Simulation summary

formula & symmetry & system & method & result & lab value \\
\hline
SrSnSe$_2$ (strontium tin selenide) & Cm & - & HSE06 & a-axis lattice constant 6.224 angstrom; b-axis length 6.165 angstrom; c 6.253 angstrom; crystallographic density D$_x$ 5.042 g/cc; mean nearest-neighbour distance 2.855 angstrom; β angle of the conventional unit cell 90.12 deg & - \\
ZnHfN2 & P3m1 & - & r2SCAN & a-axis lattice constant 3.246 angstrom; c 5.281 angstrom; crystallographic density D$_x$ 9.369 g/cc; mean nearest-neighbour distance 2.028 angstrom & - \\
RaIn$_2$Br$_6$ (radium indium bromide) & R3 & - & r2SCAN+D3(BJ) & a-axis lattice constant 7.329 angstrom; c 23.21 angstrom; crystallographic density D$_x$ 4.314 g/cc; mean nearest-neighbour distance 2.663 angstrom; mean bond length at the In site for 4-fold coordination 2.620 angstrom & - \\
CsRbLi$_2$Se$_2$ (cesium rubidium lithium selenide) & P4mm & - & r2SCAN & a-axis lattice constant 4.642 angstrom; c 7.809 angstrom; crystallographic density D$_x$ 3.850 g/cc; mean nearest-neighbour distance 2.953 angstrom & - \\
Zr4Mo4Al3Ga & Amm2 & +2.4% biaxial strain in the (001) plane & r2SCAN & a-axis lattice constant 5.532 angstrom; b-axis length 5.532 angstrom; c 14.69 angstrom; crystallographic density D$_x$ 6.643 g/cc; mean nearest-neighbour distance 2.772 angstrom; d$_{min}$(Ga–first shell) 2.750 angstrom & - \\
Zr2N2S & P-3m1 & -0.8% uniaxial strain along [0001] & r2SCAN & a-axis lattice constant 3.626 angstrom; c 6.387 angstrom; crystallographic density D$_x$ 5.538 g/cc; mean nearest-neighbour distance 2.276 angstrom; d$_{min}$(Zr–first shell) 2.140 angstrom; longest center-to-vertex distance in the Zr coordination polyhedron 2.166 angstrom & unstrained Zr2N2S (P-3m1): a = 3.605, c = 6.412 Å (diffraction) \\
Ga3AlPAs3 & R3m & - & HSE06 & a-axis lattice constant 3.980 angstrom; c 39.01 angstrom; crystallographic density D$_x$ 4.580 g/cc; mean nearest-neighbour distance 2.422 angstrom; d$_{min}$(Ga–first shell) 2.369 angstrom; longest center-to-vertex distance in the Ga coordination polyhedron 2.462 angstrom & - \\
Co2Pt & P-3m1 & - & r2SCAN & a-axis lattice constant 2.637 angstrom; c 6.262 angstrom; crystallographic density D$_x$ 13.78 g/cc; mean nearest-neighbour distance 2.486 angstrom; mean bond length at the Co site for 12-fold coordination 2.589 angstrom & - \\
Cu$_2$CdSnSe$_3$S & Cm & - & r2SCAN & a-axis lattice constant 8.172 angstrom; b-axis length 8.183 angstrom; c 6.964 angstrom; crystallographic density D$_x$ 5.501 g/cc; mean nearest-neighbour distance 2.396 angstrom; β angle of the conventional unit cell 125.6 deg & - \\
niobium gallium carbide MAX phase & P6$_3$/mmc & biaxially strained by -1.5% in the (0001) plane & r2SCAN & a-axis lattice constant 3.091 angstrom; c 13.75 angstrom; crystallographic density D$_x$ 7.813 g/cc; mean nearest-neighbour distance 2.339 angstrom; d$_{min}$(C–first shell) 2.176 angstrom; longest center-to-vertex distance in the C coordination polyhedron 2.176 angstrom & unstrained Nb2GaC (H phase (Cr2AlC type), P63/mmc): a = 3.13 Å; unstrained Nb2GaC (P63/mmc): density 7.73 g/cm³ \\
MnCo$_2$Pd intermetallic & P4mm & - & r2SCAN & a-axis lattice constant 2.792 angstrom; c 6.580 angstrom; crystallographic density D$_x$ 9.037 g/cc; mean nearest-neighbour distance 2.488 angstrom; d$_{min}$(Co–first shell) 2.364 angstrom; longest center-to-vertex distance in the Co coordination polyhedron 2.957 angstrom & - \\
Al3PAs2 & P3m1 & +1.6% biaxial strain in the (0001) plane & r2SCAN & a-axis lattice constant 4.028 angstrom; c 9.640 angstrom; crystallographic density D$_x$ 3.208 g/cc; mean nearest-neighbour distance 2.426 angstrom; d$_{min}$(As–first shell) 2.457 angstrom; longest center-to-vertex distance in the As coordination polyhedron 2.465 angstrom & - \\
RuNi$_2$Ga$_3$ intermetallic & P4/mmm & - & r2SCAN & a-axis lattice constant 2.998 angstrom; c 8.346 angstrom; crystallographic density D$_x$ 9.463 g/cc; mean nearest-neighbour distance 2.525 angstrom & - \\
In4GaAlN6 & P3m1 & - & r2SCAN & a-axis lattice constant 3.406 angstrom; c 16.72 angstrom; crystallographic density D$_x$ 6.327 g/cc; mean nearest-neighbour distance 2.032 angstrom & - \\
SrZn$_2$Bi$_2$ intermetallic & C2/m & - & PBEsol & a-axis lattice constant 7.980 angstrom; b-axis length 4.610 angstrom; c 7.730 angstrom; crystallographic density D$_x$ 7.432 g/cc; mean nearest-neighbour distance 2.890 angstrom; mean bond length at the Sr site for 6-fold coordination 3.363 angstrom & - \\
TeSe2 & R-3m & +1% biaxial strain in the (0001) plane & r2SCAN+D3(BJ) & a-axis lattice constant 3.974 angstrom; c 18.57 angstrom; crystallographic density D$_x$ 5.601 g/cc; mean nearest-neighbour distance 2.822 angstrom; d$_{min}$(Te–first shell) 2.822 angstrom; longest center-to-vertex distance in the Te coordination polyhedron 2.822 angstrom & - \\